Calculated properties

Within HSE12s, hexagonal WC (P-6m2) (+3% uniaxial strain along [11-20], other dimensions held) is found to have a theoretical band gap of 0.00 eV. Experiment gives unstrained WC (P-6m2) a band gap of 0 eV (a metal, no gap).

PtFe (No. 51) was studied in DFT-HSE06, where its volume equals 14.3 Å³/atom. In experiments on PtFe (P4/mmm), the volume is 13.70 Å³/atom (diffraction).

BiBa3As4 (No. 71) was studied in DFT-HSE06 (remark: without LO-TO splitting), where its top optical phonon equals 245 cm-1.

Within r2SCAN+rVV10, C6H12N3OP (No. 160) is found to have a volume of 7.7 Å³/atom. As measured, it has a volume of 7.89 Å³/atom (diffraction).

TiZrHfO6 (No. 156) was studied in DFT-r2SCAN, where its theoretical smallest direct gap equals 2.422 eV.

Within r2SCAN+D3(BJ), C14H8S2 (No. 14) (under 2 GPa) is found to have a theoretical band gap of 2.47 eV.

Within DFT-r2SCAN, B6PBi3Sb2 (No. 156) (+2.4% [1-100] uniaxial strain) is found to have an energy relative to the unstrained cell of 5.646 meV/atom and a uniaxial stress, positive in tension of 4.203 GPa.

ZnBaC2O6 (No. 166) was studied in DFT-HSE06, where its mean electron mass equals 0.64 m_e.

Hg3CdSe2Te2 (R3m) (on the lattice of Hg3ZnSe2Te2) was studied in SCAN0, where its theoretical smallest direct gap equals 0.567 eV.

Within DSH, HfCs2I3Cl3 (No. 42) is found to have a theoretical band gap of 4.76 eV.

Within PET-OMat-S (machine-learned potential), Ni2Np (No. 166) (+1% [0001] uniaxial strain) is found to have a volume of 14.4 Å³/atom. Measurements on unstrained Ni2Np (Fd-3m) find a volume of 14.90 Å³/atom (diffraction).

NaTbO2 (R-3m) was studied in DFT-r2SCAN, where its net moment equals 1.50 μB/atom.

Within RS-DDH, C18H4Cl4As4S4 (P-1) (at 1 GPa) is found to have a theoretical smallest direct gap of 2.046 eV.

Al2Ga2P3As (P3m1) was studied in CAM-B3LYP, where its theoretical band gap equals 4.92 eV.

Within DFT-PBEsol, Hg2Sn2SeTe3 (No. 166) is found to have a density of states within about 0.2 eV of the Fermi level of 0.329 states/eV per atom.

C8H6Te2 (No. 14) was studied in optB88-vdW (remark: doubtful), where its mean electron mass equals 2.46 m_e.